Simulation summary

With DFT-r2SCAN, we obtain for BaSrO2 (R-3m) a B0 of 83 GPa.
With DFT-r2SCAN, we obtain for orthorhombic Sc₂Sn₂O₇ (scandium tin oxide) (Pmmn) a B0 of 196 GPa.
With DFT-r2SCAN, we obtain for a (101̄) slab of monoclinic Ti₆C₅ (titanium carbide) (C2/m) a work function of 3.93 eV.
Calculations on orthorhombic Nd₃CuO (neodymium copper oxide) (Cmcm) with DFT-r2SCAN yield a hyperbolic window width ΔE of 0.00 eV, a C* value in CIELAB colour space of 18, a L* colour parameter of 80, a colour coordinate a* of -7, a b* (yellowness/blueness) of 17 and a lowest principal plasma energy of 2.74 eV.
With DFT-r2SCAN, we obtain for orthorhombic Ta₄W₃Ru intermetallic (Pmmm) a B0 of 264 GPa.
Calculations on orthorhombic BiTiNbO₆ (bismuth titanium niobium oxide) (Pna2₁) (temperature: 300) with Boltzmann equation in r2SCAN yield a κl,avg at T = 300 K (r²SCAN) of 1.85 W/m-K, a r2SCAN BTE phonon thermal conductivity κph in the direction of poorest heat conduction at 300 K of 1.40 W/m-K, a max/min LTC anisotropy at 300 K (DFT-r2SCAN + BTE) of 1.89, an average frequency-normalised phonon linewidth at 300 K (Boltzmann transport, r2SCAN) of 5.85 % and a proportion of κL due to wave-like phonon tunnelling at 300 K (Boltzmann equation, r2SCAN) of 53.51 %.
Calculations on MgTe (F-43m) (temperature: 600, bands: hse06, carriers: electrons, doping: 19) with AMSET without the carriers' screening of phonons (r2SCAN's bands fitted to HSE06's, with spin-orbit coupling) yield an AMSET electron drift mobility at T = 600 K of 82 cm²/Vs, an AMSET-calculated n-type mobility at 600 K along the axis with the second-highest mobility of 82 cm²/Vs, a polar optical phonon (POP) fraction of intrinsic electron scattering at 600 K of 96 %, a Fröhlich scattering rate for electrons in the pristine material at 600 K of 101.4 per ps, an AMSET carrier mobility at an n-type doping level of 10¹⁹ cm⁻³ and T = 600 K of 59 cm²/Vs and an electron conductivity σn at 600 K (10¹⁹ electrons/cm³, AMSET) of 95 S/cm.
With r2SCAN+rVV10, we obtain for double perovskite Sr₂LaBiO₆ a lattice contribution to the thermal conductivity at 300 K, maximized over direction (Boltzmann equation, r2SCAN functional) of 2.25 W/m-K.
Calculations on monoclinic ZrVO₄ (zirconium vanadium oxide) (P2/c) with DFT-r2SCAN yield an atomic volume of 10.4 Å3/atom.
With r2SCAN, from the optical spectrum, we obtain for hexagonal Hf₂Zr₂AuC₃ (hafnium zirconium gold carbide) (P6₃/mmc) a Drude plasma frequency of 3.49 eV.
Calculations on α-Sr₂VO₄ (I4/mmm) with DFT-r2SCAN (remark: the magnetic order is undecided) yield a highest magnetic moment on any atom of 0.80 Bohr magnetons, a μ0M of 0.13 T, a magnitude of the spin polarization at the Fermi level of 99 % and an energy advantage of parallel spin alignment over the best alternative arrangement of 0.0 meV per magnetic atom.
With GW (G0W0@r2SCAN), we obtain for monoclinic K₂Ti₄O₉ (potassium tetratitanate) (C2/m) a theoretical energy band gap of 5.33 eV. Experimentally, it has a band gap of 3.54 eV (optical absorption edge).
With DFT-PBEsol, we obtain for rhombohedral Zr₄CN₃ (R3̄m) a ρ(300 K) of 14.1 micro-ohm cm.
Calculations on defect chalcopyrite mercury selenogallate with DFT-r2SCAN yield a magnetic moment of 0.00 μB/atom.
Calculations on the (105) surface of Th4CN3 (I4/mmm) with DFT-r2SCAN yield a work function of 2.30 eV.
With r2SCAN+rVV10, we obtain for orthorhombic BaIn intermetallic (Cmcm) a current spin polarization (I_maj − I_min)/(I_maj + I_min) of 0.00 %, a root-mean-square band velocity at EF of 4.46 10⁵ m/s, a smallest unscreened plasma frequency for any polarisation direction of 1.89 eV, a ρλ product of 61.0 10⁻¹⁶ Ω m², a product of bulk resistivity and mean free path along the most favourable axis of 57.1 10⁻¹⁶ Ω m² and a resistivity times electron mean free path along the axis where the product is largest of 68.2 10⁻¹⁶ Ω m².
With DFT-r2SCAN, we obtain for tetragonal NpCuPO (P4/nmm) a heat of formation of -1.90 eV/atom.
Calculations on trigonal InGeSe₃ (P3̄1m) with r2SCAN+rVV10 yield a κL along a at 300 K (BTE, r2SCAN) of 4.56 W/m-K, a b-axis lattice thermal conductivity at 300 K from the Boltzmann transport equation with r2SCAN of 4.56 W/m-K, a phonon thermal conductivity along the c axis at 300 K from r2SCAN Boltzmann transport calculations of 1.28 W/m-K, a phonon mean free path at which the normalized cumulative κL reaches 0.5 (BTE with r2SCAN, T = 300 K) of 51.6 nm, a directionally averaged lattice thermal conductivity κl at 300 K for a monoisotopic composition (Peierls–Boltzmann equation, r2SCAN) of 3.50 W/m-K and a r2SCAN BTE 4ph share of heat-carrying phonon scattering at T = 300 K of 6.6 %.
With strained cells' levels (r2SCAN, without spin-orbit coupling), we obtain for Sb2SeS2 (R-3m) a valence-band deformation potential of 6.1 eV.
With r2SCAN+rVV10, we obtain for hexagonal Ni₂MnTe₃ (nickel manganese telluride) (P6₃/mmc) a B0 of 66 GPa.
With r2SCAN+rVV10, we obtain for CsCl-type ScPd a heat of formation of -0.90 eV/atom. In experiments on it, the formation enthalpy is -179 kJ/mol, or -0.926 eV/atom.
Calculations on orthorhombic Mg₂SnS₄ (magnesium tin sulfide) (Pnma) (temperature: 300, mass of: Sn, mass: 65.4) with Boltzmann equation in r2SCAN, with Sn's mass set to 65.4 yield a directionally averaged κL at 300 K from the r2SCAN phonon BTE with one element's mass altered of 2.98 W/m-K, a lattice thermal conductivity along the most conductive direction at 300 K (BTE, r2SCAN, atomic mass of one element changed) of 3.81 W/m-K, a r2SCAN BTE phonon thermal conductivity κph in the direction of poorest heat conduction at 300 K, with one element assigned a different mass of 2.04 W/m-K, a lattice thermal conductivity anisotropy κ_max/κ_min at 300 K with one element's mass changed (BTE, r2SCAN) of 1.86, a r2SCAN BTE isotope-pure κph at T = 300 K, averaged over directions, with one element assigned a different mass of 3.02 W/m-K and an average frequency-normalised phonon broadening at 300 K from Boltzmann transport in r2SCAN with a modified mass for one element of 2.14 %.
Calculations on a (101) slab of tetragonal CeCr₂Si₂C (P4/mmm) with DFT-r2SCAN yield a work function of 4.32 eV.
Calculations on cubic ScTiRu₂ intermetallic (Fm3̄m) with phonons alone in r2SCAN, at 300 K yield a r2SCAN electron mean free path at 300 K, including any spin-orbit correction of 18.3 nm and a r2SCAN electron-phonon resistivity at 300 K, SOC-corrected where applicable of 5.85 micro-ohm cm.
Calculations on RbBa4Sb3O (I4/mcm) with DFT-r2SCAN yield a mass density of 4.99 g/cc, an E_compound − E_competing phases of -29 meV per atom and an energy of cohesion of 3.70 eV/atom.
With DFT-r2SCAN, we obtain for Ag5Au4Zn2 (P-1) a G of 22 GPa and a modulus of elasticity of 61 GPa.
Calculations on InGaN2 (I-42d) with strained cells' levels (r2SCAN, without spin-orbit coupling) yield a valence-band deformation potential of 1.5 eV.
Calculations on monoclinic Ag₂CuFeO₄ (silver copper iron oxide) (C2/m) with r2SCAN+U yield a G of 31 GPa and a modulus of elasticity of 86 GPa.
With r2SCAN+rVV10, from the optical spectrum, we obtain for orthorhombic Ba₃Au₂O (barium gold oxide) (Cmcm) a Drude plasma frequency of 2.32 eV.
Calculations on CdSnSb2 (I-42d) with Meep, on r2SCAN+rVV10 yield a WGP extinction ratio at 193 nm of 9.8 dB and a 193 nm transmittance as a wire-grid polarizer of 27 %.
With DFT-r2SCAN, we obtain for triclinic ordered AgCd₀.₅Zn₁.₅GaSe₄ (P1) a heat of formation of -0.68 eV/atom.
With r2SCAN+D4, we obtain for monoclinic HfTe₃ (hafnium tritelluride) (P2₁/m) a mass density of 7.90 g/cc, an E_compound − E_competing phases of 22 meV per atom and a N(EF) of 0.31 per eV per atom.